Computed values

Compound, Symmetry, Case, measured, Functional, Remark, Result
N1 Sc4 Ti2, "I4/mmm, No. 139", -, -, DFT (PBEsol), -, V/N 20 Å^3/atom
B1 K3 Sb2, "C2/c, No. 15", -, -, r2SCAN meta-GGA, -, directional harmonic mean hole mass ⟨1/mh*⟩⁻¹ 0.670 m0
manganese ditelluride (MnTe2), "Pnnm, No. 58", -, MnTe2 (Pa-3): volume = 27.89 Å³/atom (diffraction), PET-OMat-S (machine-learned potential), -, V/N 22 Å^3/atom
CsHgCl3, Pm-3m, on the lattice of CsPbCl3, -, DFT-LDA, "doubtful: a control may not isolate what it is meant to, or may not be quite as described", C44 8.49 GPa
orthorhombic lead chloride, -, shear strain of +1.5% between the [010] and [100] directions, -, PET-OMAD-S (machine-learned potential), -, strain energy 0.372 meV per atom; tangential stress 0.310 GPa
Au2 Ca2 Cu3, "C2/m, No. 12", -2.4% [001] uniaxial strain, -, DFT (PBEsol), -, electronic DOS in a window of about ±0.2 eV centered on the Fermi energy 0.325 states/eV per atom; strain energy 2.468 meV per atom; uniaxial tensile stress (negative in compression) -1.735 GPa
As1 Ca1 Cd1, "C2/m, No. 12", at the lattice parameters of CaZnAs, -, HISS, -, theoretical VBM–CBM gap 1.2 eV
Sn2 Te3, "R-3m, No. 166", -, -, DFT-LDA, -, electronic DOS in a window of about ±0.2 eV centered on the Fermi energy 0.505 states/eV per atom
GaB3N2P2, -, "sheet, +2% uniaxial strain in its plane, at right angles to a shortest lattice vector", -, GW (G₀W₀@r²SCAN), -, theoretical VBM–CBM gap 3.3 eV
As4 Ga4 Hg1 S1, "R3m, No. 160", -, -, PET-OMat-S (machine-learned potential), -, C44 29.30 GPa; Hill-averaged Poisson ratio 0.257; longitudinal wave speed cL in a polycrystal 4.253 km s⁻¹; polycrystalline transverse sound velocity 2.433 km s⁻¹; elastic-constant Debye temperature TD 277.6 K
BaSr2Lu2O6, I4/mmm, -, -, DFT-LDA, doubtful: it includes the strain energy of another functional's geometry, formation energy -3.3 eV/atom
Mn3 Pd5, "P4/mmm, No. 123", FM, -, r2SCAN meta-GGA, -, cell length a 2.962 Å; cell length c 13.73 Å; mass density 9.609 g/cm³; avg. NN distance rNN 2.657 Å